r2SCAN gives C6 Ta3 Ti2 W1 (space group P3̄m1, #164) (uniaxial strain ε = -0.5% along [112̄0]) a volume of 11 Å³/atom.

rev-vdW-DF2 gives C6H16Cu2N2O12 (space group P-1) a volume of 9 Å³/atom. Experiment gives C6H16Cu2N2O12 (P-1) a volume of 9.22 Å³/atom (293 K, diffraction).

PBEsol predicts that Cu4GeSb3 (space group Pm-3m) has a volume of 18 Å³/atom.

r2SCAN gives stannic sulfide (SnS₂) (space group Fd3̄m, #227) a volume of 24 Å³/atom.

HSE06 predicts that O1 V6 (space group P3̄1m, #162) has a volume of 12 Å³/atom.

r2SCAN predicts that Au6 La1 Si2 (space group P4/mmm, #123) (biaxially strained by -1.6% in the (001) plane) has a volume of 19 Å³/atom.

vdW-DF3-opt2 predicts that TiMoTaC3 (space group P3m1) (at 8 GPa) has a volume of 10 Å³/atom.

HSE06+D3 predicts that C₅H₄N₂O₃S₂ (space group P1̄, #2) (at 2 gigapascals) has a volume of 10 Å³/atom. As measured, C5H4N2O3S2 (P-1) at ambient pressure has a volume of 11.38 Å³/atom (293 K, diffraction).

SevenNet-0 (machine-learned potential) gives Au5 Mn1 (space group Pmmn, #59) (biaxially strained by -1.2% in the (100) plane) a volume of 17 Å³/atom.

mBEEF predicts that K1 Se3 (space group C2, #5) has a volume of 37 Å³/atom.

HSE06+D3 predicts that C8H16N2O8S2 (space group P-1) (at 3 GPa) has a volume of 8 Å³/atom. Experiment gives C8H16N2O8S2 (P-1) at ambient pressure a volume of 9.32 Å³/atom (295 K, diffraction).

PBEsol predicts that Cd2Zn3Se5 (space group I-4m2) has a volume of 25 Å³/atom.

LDA predicts that Br1 Rh1 Te1 (space group P3m1, #156) has a volume of 23 Å³/atom.

WC predicts that In2Al3PAs4 (space group Imm2) (+2% biaxial strain in the (001) plane) has a volume of 25 Å³/atom.

AM05 predicts that SrPdIn (space group P-62m) has a volume of 24 Å³/atom.

Stillinger-Weber (force field) predicts that Hg3 Se4 Te2 Zn3 (space group Cm, #8) (biaxially strained by -1.6% in the (100) plane) has a volume of 27 Å³/atom.

LDA predicts that elemental sulfur (S) (space group I4/mmm, #139) (at 3 gigapascals) has a volume of 19 Å³/atom. In the lab, S (Fddd) at ambient pressure shows a volume of 25.78 Å³/atom (diffraction).

PBEsol predicts that Hg2SeTe (space group P3m1) has a volume of 32 Å³/atom.

PBEsol predicts that CuAgHgSnTe4 (space group I-4) (+0.75% biaxial strain in the (001) plane) has a volume of 31 Å³/atom.

PBEsol gives Ir1 Mn3 (space group I4/mmm, #139) (biaxially strained by +1.2% in the (001) plane) a volume of 12 Å³/atom.

WC predicts that rock salt stannous selenide (biaxially strained by +0.75% in the (111) plane) has a volume of 26 Å³/atom. Measurements on unstrained SnSe (Fm-3m) find a volume of 27.27 Å³/atom (diffraction).

PET-OMAD-S (machine-learned potential) predicts that Bi2 Sc2 Se1 Te1 (space group P4mm, #99) (biaxially strained by +2% in the (100) plane) has a volume of 26 Å³/atom.

LDA predicts that A-lanthanum sesquioxide (biaxially strained by +1% in the (112̄0) plane) has a volume of 16 Å³/atom. Measurements on unstrained La2O3 (Ia-3) find a volume of 18.62 Å³/atom (diffraction).

HSE06+D3 gives C₇H₅NO₅ (space group P1̄, #2) (biaxially strained by -0.8% in the (100) plane) a volume of 10 Å³/atom. Measurements on unstrained C7H5NO5 (P-1) find a volume of 10.21 Å³/atom (298 K, diffraction).

PET-OMat-S (machine-learned potential) gives Al6 Ti1 W1 (space group C2/m, #12) a volume of 15 Å³/atom.

HISS predicts that Co2 La6 Pt1 (space group P3̄1m, #162) has a volume of 34 Å³/atom.

PET-OMat-S (machine-learned potential) predicts that CoPt3Ni2Si3 (space group Imm2) (+1% uniaxial strain along [001]) has a volume of 14 Å³/atom.

rev-vdW-DF2 predicts that Nb1 Pt2 Se6 (space group C2/m, #12) has a volume of 23 Å³/atom.

HSE06 gives Al5 Sr4 Zn1 (space group Amm2, #38) a volume of 29 Å³/atom.

PBEsol predicts that SnSi6C3Ge4 (space group Cm) (-1.5% uniaxial strain along [100]) has a volume of 16 Å³/atom.

PBEsol gives Ba2 Bi1 Dy1 O6 (space group Fm3̄m, #225) (at 2 gigapascals) a volume of 16 Å³/atom. Measurements on Ba2 Bi1 Dy1 O6 (Fm-3m) at ambient pressure find a volume of 15.81 Å³/atom (diffraction).

SevenNet-0 (machine-learned potential) predicts that Cd3 Mg2 Se3 Te2 (space group R3m, #160) (at 4 gigapascals) has a volume of 23 Å³/atom.